When CoSc2 (I4/mcm) is calculated with PBEsol (remark: without LO-TO splitting), the highest phonon wavenumber at q = 0 (without LO–TO splitting) is 253 cm^-1.
We ran PBEsol on Ag₃AuLa₂ (Pmm2) (at a pressure of 3 GPa) (remark: without LO-TO splitting) and found that its highest phonon wavenumber at q = 0 (without LO–TO splitting) is 172 cm^-1.
When unstrained PbTe (Fm-3m) is measured, the highest zone-centre phonon is 31.69 cm⁻¹ (300 K, zone-centre TO phonon). When PbTe (P63/mmc) (-1.2% biaxial strain in the (11-20) plane) is calculated with GFN1-xTB (tight binding) (remark: without LO-TO splitting), the highest phonon wavenumber at q = 0 (without LO–TO splitting) is 163 cm^-1.
When InZn₂KSe₄ (I222) is calculated with HSE06 (remark: without LO-TO splitting), the highest phonon wavenumber at q = 0 (without LO–TO splitting) is 321 cm^-1.
We ran PBEsol on Ga₂SSe₂ (Imm2) (remark: without LO-TO splitting) and found that its highest phonon wavenumber at q = 0 (without LO–TO splitting) is 376 cm^-1.
We ran HSE06 on InCu (P63/mmc) (at 20 GPa) (remark: without LO-TO splitting) and found that its highest phonon wavenumber at q = 0 (without LO–TO splitting) is 321 cm^-1.
When MnFeZn4 (P4/mmm) (+0.8% uniaxial strain along [100]) is calculated with r2SCAN (remark: without LO-TO splitting), the highest phonon wavenumber at q = 0 (without LO–TO splitting) is 237 cm^-1.
We ran r2SCAN on alpha-VBiPbO₅ (at a pressure of 10 GPa) (remark: without LO-TO splitting) and found that its highest phonon wavenumber at q = 0 (without LO–TO splitting) is 885 cm^-1.
When Zn₂HgCd₃Te₆ (P3m1) (at a pressure of 1 GPa) is calculated with r2SCAN (remark: without LO-TO splitting), the highest phonon wavenumber at q = 0 (without LO–TO splitting) is 192 cm^-1.
We ran MACE-MPA-0 (machine-learned potential) on Zr₂Ti₂GeSi (P4mm) (remark: without LO-TO splitting) and found that its highest phonon wavenumber at q = 0 (without LO–TO splitting) is 341 cm^-1.
When ZrOHI (R3̄m) is calculated with r2SCAN+D3(BJ) (remark: without LO-TO splitting), the highest phonon wavenumber at q = 0 (without LO–TO splitting) is 1250 cm^-1.
We ran PBEsol on layered perovskite MgRb₂F₄ (uniaxial strain ∥ [100]: +3%) (remark: without LO-TO splitting) and found that its highest phonon wavenumber at q = 0 (without LO–TO splitting) is 432 cm^-1.
We ran SevenNet-0 (machine-learned potential) on GaCu₂Rh (P4/mmm) (uniaxial strain ∥ [110]: +1%) (remark: without LO-TO splitting) and found that its highest phonon wavenumber at q = 0 (without LO–TO splitting) is 222 cm^-1.
When Be₃CdS₃Se (Pmm2) (uniaxial strain ∥ [100]: +1.5%) is calculated with PBEsol (remark: without LO-TO splitting), the highest phonon wavenumber at q = 0 (without LO–TO splitting) is 603 cm^-1.
We ran r2SCAN on V3RuN (Pm-3m) (remark: without LO-TO splitting) and found that its highest phonon wavenumber at q = 0 (without LO–TO splitting) is 723 cm^-1.
We ran PBEsol on Ga₃AuCa₂ (Cm) (uniaxial strain ∥ [001]: -0.8%) (remark: without LO-TO splitting) and found that its highest phonon wavenumber at q = 0 (without LO–TO splitting) is 216 cm^-1.
We ran r2SCAN+D3(BJ) on SiCl₃ (R3̄) (at a pressure of 2 GPa) (remark: without LO-TO splitting) and found that its highest phonon wavenumber at q = 0 (without LO–TO splitting) is 635 cm^-1.
When Ca4Au4Bi3As (Imm2) is calculated with r2SCAN (remark: without LO-TO splitting), the highest phonon wavenumber at q = 0 (without LO–TO splitting) is 205 cm^-1.
We ran PBEsol on La3RuZn2 (P4/mmm) (remark: without LO-TO splitting) and found that its highest phonon wavenumber at q = 0 (without LO–TO splitting) is 133 cm^-1.
We ran rVV10 on C5H3ClN2O2 (P1) (at 4 GPa) (remark: without LO-TO splitting) and found that its highest phonon wavenumber at q = 0 (without LO–TO splitting) is 3174 cm^-1.
We ran HSE06 on CrB-type NbB (Cmcm) (+4.5% shear strain between [001] and [010]) (remark: without LO-TO splitting) and found that its highest phonon wavenumber at q = 0 (without LO–TO splitting) is 652 cm^-1.
We ran PBEsol on AuAgY₂Te (P6̄m2) (at a pressure of 6 GPa) (remark: without LO-TO splitting) and found that its highest phonon wavenumber at q = 0 (without LO–TO splitting) is 218 cm^-1.
We ran PET-OMat-S (machine-learned potential) on CdSr₂Ba (I4/mmm) (lattice fixed to that of BaSr₂Zn) (remark: without LO-TO splitting) and found that its highest phonon wavenumber at q = 0 (without LO–TO splitting) is 105 cm^-1.
When Sn₂GeSi₇ (Imm2) is calculated with PBEsol (remark: without LO-TO splitting), the highest phonon wavenumber at q = 0 (without LO–TO splitting) is 463 cm^-1.
When Sc2CH2 (P-3m1) is calculated with rVV10 (remark: without LO-TO splitting), the highest phonon wavenumber at q = 0 (without LO–TO splitting) is 1148 cm^-1.
We ran r2SCAN+rVV10 on RhBr₃ (C2/m) (remark: without LO-TO splitting) and found that its highest phonon wavenumber at q = 0 (without LO–TO splitting) is 258 cm^-1.
When unstrained Ga2ZnO4 (Fd-3m) is measured, the highest zone-centre phonon is 706 cm⁻¹ (powder, Raman). When cubic spinel Ga₂ZnO₄ (uniaxial strain ∥ [110]: +1.5%) is calculated with SevenNet-0+D3(BJ) (machine-learned potential) (remark: without LO-TO splitting), the highest phonon wavenumber at q = 0 (without LO–TO splitting) is 668 cm^-1.
When Cd2Mn2SeTe3 (P3m1) (on the lattice of Cd2Zn2SeTe3) is calculated with PET-OMat-S (machine-learned potential) (remark: without LO-TO splitting), the highest phonon wavenumber at q = 0 (without LO–TO splitting) is 201 cm^-1.
When CSi₉ (Imm2) is calculated with PET-OMAD-S (machine-learned potential) (remark: without LO-TO splitting), the highest phonon wavenumber at q = 0 (without LO–TO splitting) is 720 cm^-1.
When L12 GaPt₃ (Pm3̄m) is calculated with PET-MAD-S 1.6 (machine-learned potential) (remark: without LO-TO splitting), the highest phonon wavenumber at q = 0 (without LO–TO splitting) is 191 cm^-1.
We ran HSE06 on CV₂ (P3̄m1) (uniaxial strain ∥ [0001]: +1%) (remark: without LO-TO splitting) and found that its highest phonon wavenumber at q = 0 (without LO–TO splitting) is 701 cm^-1.
We ran Stillinger-Weber (force field) on Hg6S3Se2Te (P31m) (remark: without LO-TO splitting) and found that its highest phonon wavenumber at q = 0 (without LO–TO splitting) is 335 cm^-1.